Simulation summary

Within r2SCAN, O3-type sodium titanium disulfide is found to have a formation enthalpy of -1.60 eV per atom. Within r2SCAN, magnesium cyanamide (No. 166) is found to have an electronic contribution to the dielectric constant from r2SCAN of 3.21. BaZn2 (No. 74) was studied in PBE, where its theoretical density equals 5.58 g/cm^3, its formation energy ΔEcp relative to the most competing phases equals -3 meV atom⁻¹, its cohesive energy Ec equals 1.57 eV per atom and its DOS at the Fermi level equals 0.58 per eV per atom. Li7Pt4SnSb3 (No. 160) was studied in r2SCAN, where its net spin moment equals 0.00 μ_B/atom. LiGeBr3 (No. 148) was studied in a symmetry test for piezoelectricity, where its max. harvester FoM e31,f²/ε equals 0.0 GPa, its hydrostatic piezoelectric charge coefficient equals 0.0 pC/N, its maximum shear-mode piezoelectric charge coefficient equals 0.0 pC/N and its highest piezoelectric coupling k² for thickness-shear vibration equals 0.0 %. Within r2SCAN, AgHg2SbBr2 (No. 122) is found to have a formation enthalpy of -0.29 eV per atom. Within the Bethe-Salpeter equation (on r2SCAN's bands), aluminum oxyhydroxide (No. 186) (gap: G0W0) is found to have a BSE binding energy of the lowest singlet exciton of 0.696 eV, an energy offset ΔE of the lowest optically bright exciton from the lowest singlet state of 0.000 meV, a total oscillator strength per unit volume of the lowest-energy bright exciton of 2.86 per nm³ and an exciton singlet–triplet splitting of 131.2 meV. Within r2SCAN+rVV10, Cs2K8U5O20 (No. 59) is found to have a volume of 18.1 Å³/atom. In experiments on Li2ZnSi (P-3m1), the volume is 16.06 Å³/atom (diffraction). Within r2SCAN, Li2ZnSi (No. 194) is found to have a volume of 15.6 Å³/atom. Within time-dependent LDA, GaAl3O6 (No. 146) is found to have an energy loss at the strongest EEL peak by time-dependent density functional theory of 24.8 eV. Mg2OsH6 (No. 148) (gap: HSE06, wavelength: 532, thickness: 500) was studied in PBE with spin-orbit coupling, by independent particles and with the shift to HSE06's gap, at long wavelengths, where its long-wavelength refractive index (IPA + SOC) equals 2.24 and its zero-frequency IPA birefringence including spin–orbit interaction equals 0.000. Within r2SCAN+U, with Yb²⁺ and U = 5 eV, YbNiH3 (No. 221) (U: 5, valence: 2) is found to have a highest filled 4f level in r2SCAN+U of -1.4 eV. Within HSE06, Sr3PbO4 (Pm-3m) is found to have a calculated band gap Eg of 2.15 eV. PdTeI (No. 131) was studied in r2SCAN+rVV10, where its net spin moment equals 0.00 μ_B/atom. Within linear response in r2SCAN, Zr2Be2SiB (No. 59) is found to have an electron-phonon coupling constant λ (r2SCAN) of 0.29. Within PBEsol, Ba2ThS3 (No. 164) (wavelength: 633, thickness: 200) is found to have a polarised reflectance contrast ΔR at 633 nm of 1 points. Within r2SCAN, Al3Ge5Si2As2 (No. 25) is found to have a theoretical density of 4.00 g/cm^3, a formation energy ΔEcp relative to the most competing phases of 37 meV atom⁻¹, a cohesive energy Ec of 3.94 eV per atom and a DOS at the Fermi level of 0.08 per eV per atom. BaYAgS3 (No. 63) was studied in r2SCAN, where its formation enthalpy equals -1.91 eV per atom. Within r2SCAN with spin-orbit coupling, CsYTe2 (No. 166) is found to have a r2SCAN spin splitting at the valence band maximum of 0.000 meV, an αR (VBM, r2SCAN) of 0.00 eV Å, a CB-edge spin splitting Δc from r2SCAN of 0.000 meV, a CBM Rashba splitting parameter calculated with r²SCAN of 0.00 eV Å and a valley splitting at the valence band maximum (r2SCAN) of 0.000 meV. dibarium nitride (No. 166) was studied in r2SCAN+D3, where its solar absorptance of a flat surface equals 73 %. Within r2SCAN+D4, CuHS (No. 129) is found to have a volume of 13.4 Å³/atom. Th2IrSi3 (No. 44) was studied in PBEsol, where its ξ_clean equals 1248 nm, its twice the first moment of the Eliashberg function α²F(ω) equals 194 meV², its London magnetic penetration depth of the defect-free crystal equals 77 nm and its logarithmically averaged phonon energy ħω_log equals 14.3 meV. Experimentally, TeO3 (VF3-type rhombohedral (phase I, beta-TeO3), R-3c) has a band gap of 3.25 eV (powder). Within evGW0, tellurium trioxide (No. 227) is found to have a calculated band gap Eg of 3.21 eV. BaGaSi (No. 187) was studied in r2SCAN, where its formation enthalpy equals -0.56 eV per atom. Na2PbHgTe4 (I-42m) was studied in r2SCAN, where its net spin moment equals 0.00 μ_B/atom. Y2PaNH4 (No. 160) was studied in PBEsol, fully quasi-harmonic, where its average linear CTE at room temperature from full quasi-harmonic PBEsol calculations equals 7.0 ×10⁻⁶ K⁻¹. Within r2SCAN, Sc4CS3 (No. 65) is found to have a theoretical density of 3.61 g/cm^3, a formation energy ΔEcp relative to the most competing phases of 9 meV atom⁻¹ and a DOS at the Fermi level of 0.31 per eV per atom. HgPb5Bi2 (No. 139) was studied in r2SCAN+rVV10, where its formation energy ΔEcp relative to the most competing phases equals 24 meV atom⁻¹ and its DOS at the Fermi level equals 0.47 per eV per atom. HgBrCl (Cmc21) was studied in r2SCAN+rVV10, where its highest Γ-point phonon frequency without LO–TO splitting equals 300 cm⁻¹, its frequency of the most intense Raman mode in the 120–400 cm⁻¹ range equals 198 cm⁻¹, its dS/dΩ of the strongest Raman line within 120–400 cm⁻¹ equals 938.2 10⁻⁹ per cm and steradian, its differential Raman cross-section per unit volume summed over all non-LO lines between 120 and 400 cm⁻¹ equals 1351.7 10⁻⁹ per cm and steradian and its area of the most intense Raman band in the 120–400 cm⁻¹ range as a percentage of the full-spectrum area equals 30 %. ThRh2B2C (No. 139) was studied in LDA, where its inverse absorption coefficient α⁻¹ at 30.4 nm from time-dependent density functional theory equals 19.2 nm, its inverse absorption coefficient α⁻¹ at 58.4 nm from time-dependent density functional theory equals 6.2 nm, its 30.4 nm reflectivity calculated with time-dependent DFT equals 1.85 % and its 58.4 nm reflectivity calculated with time-dependent DFT equals 16.6 %. Zr4RhCu (No. 124) was studied in r2SCAN, where its formation enthalpy equals -0.35 eV per atom. Ir2FeAl (Fm-3m) was studied in r2SCAN, where its net spin moment equals 1.14 μ_B/atom.